Calculated properties

LiNbRhGa (F-43m) by WC → computed band gap 0.37 eV
SrGa4S7 (C2/c) by GGA-PBEsol → bulk modulus 38 GPa
2H-SiGe, at 4 gigapascals by r²SCAN → lowest optical phonon at the zone centre (negative if imaginary) 72.23 cm⁻¹
barium strontium tantalum oxide Ba$_3$SrTa$_2$O$_9$ (P-3m1, no. 164), (10-10)-plane biaxial strain: +2.4% by r²SCAN (remark: without LO-TO splitting) → top optical phonon 820 cm⁻¹
gallium nitride GaN, (10-10)-plane biaxial strain: -2% by PET-OMat-S (machine-learned potential) → volume 11.4 Å³ per atom [observed: unstrained GaN (P63mc): volume = 11.52 Å³/atom (diffraction)]
Zr2AlIn (I4/mmm), on the lattice of Zr2ZnIn by HSE → computed band gap 0.00 eV
zinc-blende MnN by HISS → density of states within about 0.2 eV of the Fermi level 0.165 states/eV per atom, mean Fermi velocity 1.839 10⁵ m/s
Nb-Mo compound NbMo (Imma, no. 74) by AM05 → volume 16.4 Å³ per atom